Simulation summary

## Fe3CoSi4 [R3, No. 146]
r²SCAN results
shear modulus: 121 GPa
E-modulus: 308 GPa
ν: 0.27
mass per unit volume: 6.52 g/cm³
B: 224 GPa
A^U: 0.30

## LaPd4Cu [P-6m2, No. 187]
r²SCAN results
average Bader volume per La atom: 21.2 Å3
average Bader volume per Pd atom: 18.2 Å3
average Bader volume per Cu atom: 13.4 Å3

## Mg4PtCu2 [R-3m, No. 166]
r²SCAN results
σ_abs/V for a small spherical nanoparticle in water at λ = 400–700 nm: 18 μm²/μm³
σ_abs/V for a small spherical nanoparticle in water at λ = 700–1350 nm: 4.2 μm²/μm³

## LaBiSnO6 [P-31c, No. 163]
r²SCAN results
average QTAIM charge of La: 2.30 e
average QTAIM charge of Bi: 2.61 e
average QTAIM charge of Sn: 2.55 e
average QTAIM charge of O: -1.24 e

## C19H14NP [P-1]
HSE06 results
calculated bandgap: 3.68 eV

## Ag9ZnIn2 [P4/mmm, No. 123]
r²SCAN results
C11: 110 GPa
C12: 88.2 GPa
C13: 89.6 GPa
C33: 106 GPa
C44: 44.6 GPa
C66: 38.5 GPa

## LaIrCN [P4/nmm, No. 129]
r²SCAN results
σ_abs/V for a small spherical nanoparticle in water at λ = 400–700 nm: 7.5 μm²/μm³
σ_abs/V for a small spherical nanoparticle in water at λ = 700–1350 nm: 12 μm²/μm³

## V5Mn6Ga [Immm, No. 71]
r²SCAN results
saturation magnetization: 0.32 T
spin polarization at EF: 37 %

## RbNaFe2Cl6 [C2/c]
r²SCAN+U+rVV10 results
average QTAIM charge of Rb: 0.87 e
average QTAIM charge of Na: 0.88 e
average QTAIM charge of Fe: 1.33 e
average QTAIM charge of Cl: -0.74 e

## ZrMnAl5 [P4/mmm]
r²SCAN results
reflectivity for light of wavelength 450 nm: 48 %
reflectivity for light of wavelength 550 nm: 52 %
reflectivity for light of wavelength 633 nm: 57 %
reflectivity for light of wavelength 650 nm: 58 %

## Tl2PbUBr8 [P-1, No. 2]
r²SCAN+U results
Nv at 300 K: 1.8e+20 cm⁻³
valence-band separation Ev1 − Ev2 within the VBM spin channel: 0.01 eV
energy spacing ΔE between the α- and β-spin valence-band tops: 0.05 eV

## Sr2MnNbO6 [I4/mmm]
r²SCAN+U results
closest Mn–O contact distance: 1.91 Å
closest Nb–O contact distance: 1.96 Å
closest Sr–O contact distance: 2.76 Å

## TmNiGe3 [Cmmm, No. 65]
r²SCAN results
reflectivity for light of wavelength 450 nm: 51 %
reflectivity for light of wavelength 550 nm: 54 %
reflectivity for light of wavelength 633 nm: 57 %
reflectivity for light of wavelength 650 nm: 57 %

## Zr4RhN2 [Cmcm, No. 63]
r²SCAN results
unscreened free-carrier plasma energy ħω_p: 3.29 eV
smallest eigenvalue of the unscreened plasma frequency tensor: 2.02 eV
lowest plasmon excitation energy: 14.18 eV
negative of the ratio of the real to the imaginary part of the permittivity at 633 nm: 0.12
opaque-surface solar absorptance α_sol: 44 %
luminous transmittance T_lum for a 10 nm thin film: 32 %

## LaRh2O6 [P-31m, No. 162]
r²SCAN results
valence-band separation Ev1 − Ev2 within the VBM spin channel: 0.00 eV

## Y2FeNpO8 [Cmmm, No. 65]
r²SCAN+U results
closest Fe–O contact distance: 1.89 Å
closest Np–O contact distance: 1.98 Å
closest Y–O contact distance: 2.19 Å

## Sr3H5Br [Cmcm]
r²SCAN results
average Bader volume per Sr atom: 19.0 Å3
average Bader volume per H atom: 12.3 Å3
average Bader volume per Br atom: 37.3 Å3

## C10H6AgNO2 [P-1, No. 2]
r²SCAN+rVV10 results
me* at 19° from [11−1]: 2.4 m0
me* at 17° from [1−11]: 5.1 m0
me* at 19° from [111]: 7.5 m0

## cristobalite-like BPO4
r²SCAN results
incompressibility: 64 GPa
measured: bulk modulus 56 GPa (powder, high-pressure X-ray diffraction)

## Mg8AuZn2 [C2/m]
r²SCAN results
electron occupation of the 5d subshell per gold atom: 9.8
band center ε_5d − EF of occupied Au states: -5.30 eV
electron occupation of the 3d subshell per zinc atom: 10
band center ε_3d − EF of occupied Zn states: -7.59 eV

## Ba2P2TeO9 [P-1, No. 2]
r²SCAN results
me* (DOS): 2.7 m0
effective density of states in the conduction band at 300 K: 1.1e+20 cm⁻³
energy separation between the two lowest conduction bands: 0.83 eV
effective hole mass: 4.8 m0
density of states effective mass of holes: 6.2 m0
Nv at 300 K: 3.9e+20 cm⁻³

## RbBr2F11 [I4/mcm, No. 140]
r²SCAN results
conduction-band effective mass: 4.60 m0

## CaTi2O5 [C2, No. 5]
r²SCAN results
average QTAIM charge of Ca: 1.66 e
average QTAIM charge of Ti: 2.31 e
average QTAIM charge of O: -1.26 e

## C6H8CdN6O6 [P21/c, No. 14]
r²SCAN+rVV10 results
me* (DOS): 14 m0
effective density of states in the conduction band at 300 K: 1.4e+21 cm⁻³
energy separation between the two lowest conduction bands: 0.00 eV
effective hole mass: 3.3 m0
density of states effective mass of holes: 7.5 m0
Nv at 300 K: 5.1e+20 cm⁻³